First-principles data

cubic Ba$_{4}$AsS$_{3}$ in Pm-3m, +2.4% biaxial strain in the (111) plane / r²SCAN / DOS within ~0.2 eV of E$_{F}$ 0.565 states/eV per atom / E$_{strain}$ 7.264 meV/atom / average in-plane stress (tensile positive) 1.443 GPa
CV2 in P-3m1, -1% biaxial strain in the (11-20) plane / SCAN (remark: doubtful: the average over energy may be far from the value at the Fermi level itself, and can even change the other way) / DOS within ~0.2 eV of E$_{F}$ 0.416 states/eV per atom
rock-salt TaC in Fm-3m, +1.6% uniaxial strain along [110] / r²SCAN / volume 11.2 Å³ per atom; vs observed: unstrained TaC (Fm-3m): volume = 11.04 Å³/atom (diffraction)
triclinic C$_{4}$H$_{5}$BrN$_{2}$O in P-1, at 1 GPa / r²SCAN+D3(BJ) (remark: without LO-TO splitting) / highest Γ-point phonon frequency 3626 cm-1
monoclinic Ca$_{2}$MnSbO$_{6}$ in C2/m, +3.6% shear strain between [001] and [010] / PBEsol+DMFT (remark: not the ground state) / highest long-lived on-site d-electron moment in the paramagnetic (PM) phase 3.893 μ_B / largest instantaneous d-shell magnetic moment 3.973 μ_B
rhombohedral Ba$_{2}$SbBr in R-3m, on the lattice of Ba2BiBr / HSE06 / mean nearest-neighbor separation 3.483 angstrom / Sb-site bond length averaged over the 6 nearest neighbours 3.434 angstrom
rhombohedral Na$_{2}$InBiBr$_{6}$ in R3 / optB86b-vdW / calculated E$_{g}$^dir 2.401 eV
tetragonal Ni$_{5}$GaSe$_{2}$ in I4/mmm, -3% biaxial strain in the (001) plane / HSE06 / calculated bandgap energy 0.00 eV
FeInF6 in R-3m / SevenNet-l3i5 (machine-learned potential) (remark: not the ground state) / volume 11.6 Å³ per atom
Ba2ZrSnO6 in P4/mmm / SCAN / softest optical mode frequency at q = 0 (negative if unstable) 83.57 cm-1
Pt2Ni2Ru3Rh in I4mm / PBEsol / DOS within ~0.2 eV of E$_{F}$ 1.211 states/eV per atom
tetragonal TaNbMn$_{2}$Ni$_{4}$ in P4/mmm, +1% uniaxial strain along [001] / r²SCAN / calculated bandgap energy 0.00 eV